DFT results

Nd₂Os₂SnC (Immm, no. 71); r²SCAN; volume 21.6 Å³ per atom
10^18.03 cm⁻³ Be-doped GaAs from growth at 600 °C and anion share 0.5; our DFT code (r2SCAN); log10 of the holes per cm³ 17.99; supersaturation -0.883 eV
Ag₂ZrCl₆ (P-31m, no. 162); r2SCAN+rVV10; net magnetic moment 0.00 μB per atom
Y2Mg2Nb3B12 (R-3m), (0001) surface; RPBE; adsorption energy of H by RPBE -0.11 eV; adsorption energy of CH3 by RPBE 1.09 eV; adsorption energy of H less that of CH3 by RPBE -1.21 eV
CaZrNi₄ (111) surface (F-43m, no. 216), ISPIN = 1; r²SCAN; surface energy 1.52 J/m²
Ba3HfTi2O9 (P-3m1); r2SCAN+rVV10; net magnetic moment 0.00 μB per atom
Tl₂TeI₄ (101) surface (I4/mmm, no. 139); band alignment in G0W0 (on r2SCAN's bands); ionisation energy by G0W0 6.34 eV; electron affinity by G0W0 at the most stable face 3.99 eV
EuZn₂P₂ (P-3m1, no. 164); r²SCAN; calculated band gap 0.00 eV
CsPt3Pb (I4/mmm); a learned potential, which relaxed it where DFT didn't; volume, as a learned potential alone relaxes it 26.89 Å³ per atom; formation energy, as a learned potential alone relaxes it -0.074 eV per atom; energy above rivals, as a learned potential alone relaxes it 66 meV per atom
Ba₂PdBi (210) surface (Fm-3m, no. 225); r2SCAN+rVV10; work function 2.32 eV
SiO2: α-quartz with 1 O and 3 H added, and 1 Si removed, structure 41a4f3; our DFT code (PBEsol); energy from the start -11.55 eV
RuVN (P3m1); r2SCAN+rVV10; density 9.03 g/cm³; energy above competing phases 137 meV/atom; cohesive energy 6.29 eV/atom; states at Fermi level 0.42 per eV per atom
Ti/AlP stack on (110) silicon (AlP thickness: 3 atomic layers); our DFT code (PBE); electron barrier 0.940 eV; log10 of the density of mid-gap states 13.43 per eV and cm²; work of separation 2.02 J/m²
In₄AsP₃ with a thickness of 1.7 µm and a doping concentration of 1 × 10¹⁵ cm⁻³; band-to-band tunnelling in the simulated diode, from HSE06-matched PBE bands; log10 of the tunnelling current at breakdown -7.52 A/cm²
MgTi₂Rh (P4/nmm, no. 129); r²SCAN; largest atomic moment 0.81 μB; magnetisation 0.00 T; size of the spin polarisation at Fermi level 0.0 %; lead of parallel spins over the best other order -4 meV per magnetic atom
HfO2: polar orthorhombic HfO2 with 1 La and 1 Zr added, and 2 Hf and 1 O removed, in charge state −2, structure 65fd58; our DFT code (PBEsol); energy from the start -0.33 eV
AsOCl (P2₁/c, no. 14); r²SCAN; volume 20.8 Å³ per atom
YFe₂B₂ (I4/mmm, no. 139); r²SCAN; density 6.19 g/cm³; energy above competing phases 39 meV/atom; cohesive energy 5.51 eV/atom; states at Fermi level 0.33 per eV per atom
Hg knocked out of GaSb at −1% strain; VASP (LDA); displacement threshold 6.71 eV; least electron energy that displaces 431 keV; energy of the Frenkel pair 2.89 eV; barrier against return 0.169 eV
HO–Si–Si(O)–CH₃ surface dimer under +1% strain; Quantum ESPRESSO (PBE, equivalent core); O 1s shift -0.08 eV; Si 2p shift of the left atom 0.73 eV; Si 2p shift of the right atom 0.60 eV
YCoO3 (P21/m), element: O, temperature: 1200, vacancies: 2; PET-MAD corrected by r2SCAN+U, by classical dynamics (remark: perhaps an upper limit); log10 of O's tracer diffusion coefficient (or its upper limit) at 1200 K with 2% of its sites empty, in dynamics under a potential corrected by DFT -7.08 cm²/s
UCr₂Si₂ (I4/mmm, no. 139); GGA-PBE; volume 16.0 Å³ per atom [experiment: volume 16.09 Å³/atom (diffraction)]
ScPt3Ge (P4mm), (001) surface; r²SCAN (remark: on the ScPt side of (001), nearest to Pt); energy of CH4's fragments side by side in r2SCAN -1.02 eV
Ba₂Pt (P-3m1, no. 164); GGA-PBE; volume 46.0 Å³ per atom